First-principles data

[DFT-LDA] 2H-WS2 in P63/mmc, +1.5% uniaxial strain along [11-20]: energy relative to the unstrained structure = 2.763 meV/atom, longitudinal stress in uniaxial tension (+) or compression (−) = 3.542 GPa
[RPA@r2SCAN] RbLaSSe in R3m: E_f = -2.10 eV/atom
[r2SCAN+rVV10] SeOF2 in P21/m: atomic volume = 14.9 Å³/atom; vs measured: SeOF2 (Pca21): volume = 16.44 Å³/atom (diffraction)
[PET-OMat-S (machine-learned potential)] NbV3Fe4Sb4 in P-43m: atomic volume = 16.6 Å³/atom